Computed values

At the MACE-MPA-0 (machine-learned potential) level, neutral nitrogen in an interstitial position in SnGaMg14 (No. 187) (pure-element reservoirs, 32-atom supercell) shows a defect formation energy of -1.42 eV.
At the r²SCAN level, a neutral palladium-on-iron antisite defect in PdPt3Fe4 (No. 123) (pure-element reservoirs, 32-atom supercell) shows a defect formation energy of 0.24 eV.
According to PBEsol, Ir3V (No. 194) has a volume of 13.6 Å³/atom. In experiments on Ir3V (Pm-3m), the volume is 13.85 Å³/atom (diffraction).
According to SevenNet-l3i5 (machine-learned potential), a neutral Nb-on-Ti antisite in Ti4Nb4Zn (I4/mmm) (27-atom cell, from the pure elements) has a defect formation energy of 0.08 eV.
According to PBEsol, the (110) surface of Ti2CoPd (P4/mmm) (9.9 Å film) has a surface energy of 2.04 J/m2.
According to MS2, nitrogen at the oxygen position (next to 1 Ru and 2 W) in WRuO5 (No. 38) (with 20% nitrogen and -0.75% equibiaxial strain parallel to (100) in the ordered crystal's frame) has a density of states within about 0.4 eV of the Fermi level of 0.404 states/eV per atom.
According to PBEsol, the (0 1 0) surface plane of Ti2FeSi2 (No. 12) (3.7 Å thick) has a surface energy of 2.57 J/m2.
According to PBEsol, neutral oxygen in an interstitial position in AuCaBa2 (No. 160) (28 atoms per supercell) has a density of states within about 0.4 eV of the Fermi level of 1.019 states/eV per atom.
At the r²SCAN level, the neutral tin vacancy in SnCuNb2 (No. 123) (32 atoms per supercell) shows a mean outward shift of the defect site's first shell of neighbours of -0.059 Å and a largest shift of a host atom of 0.109 Å.
According to PBEsol, the (11-20) surface plane of Zn2HgS3 (No. 156) (9.7 Å thick) has an ionization energy of 5.83 eV.
At the PBEsol level, the (110) surface of HgSe (Pmn21) (7.8 Å film) shows a mean distance to the nearest neighbour of 2.566 Å, a distance between the film's outermost nuclei of 7.684 Å and a shortest distance between two atoms of 2.476 Å.
According to PBEsol, SnLa2MgO6 (No. 148) has an energy of formation of -2.91 eV/atom.